{"formula": "ErCuAl", "sg": "P-62m", "xc": "DFT-r2SCAN", "N(E) within ~0.2 eV of EF [states/eV per atom]": 0.779, "spin polarisation near the Fermi level [%]": -32.62, "maximum local spin moment [μB]": 2.860, "lab value": "ordered moment 6.7 μB (for Er, neutron diffraction)"}
{"formula": "Ni3Ge", "case": "thin (100)-oriented layer, approximately 9 Å thick, with Pd on the outermost Ni sites", "xc": "DFT-HSE06", "N(E) within ~0.2 eV of EF [states/eV per atom]": 0.350}
{"formula": "TiTaNiAu", "sg": "P4mm", "case": "(110) surface, 4.5 Å film", "xc": "HISS", "N(E) within ~0.2 eV of EF [states/eV per atom]": 0.435}
{"formula": "(111) Ti2Rh6B surface", "sg": "Fm-3m, No. 225", "case": "18.0 Å slab", "xc": "r2SCAN+rVV10", "N(E) within ~0.2 eV of EF [states/eV per atom]": 0.711}
{"formula": "Y3Pt2AuZn3", "case": "thin (10-10)-oriented layer, approximately 13 Å thick, with La on the outermost Y sites", "xc": "DFT-HSE06", "N(E) within ~0.2 eV of EF [states/eV per atom]": 0.571}
{"formula": "(110) Mg5Pd4Sn surface", "sg": "P4/mmm, No. 123", "case": "8.8 Å slab", "xc": "BEEF-vdW", "N(E) within ~0.2 eV of EF [states/eV per atom]": 0.375}
{"formula": "(100) Y5Fe2 surface", "sg": "C2/c, No. 15", "case": "7.7 Å slab", "xc": "vdW-DF2", "N(E) within ~0.2 eV of EF [states/eV per atom]": 1.178}
{"formula": "(110) NbCu2Zn3 surface", "sg": "P4/mmm, No. 123", "case": "8.0 Å slab", "xc": "DFT-r2SCAN", "N(E) within ~0.2 eV of EF [states/eV per atom]": 0.428}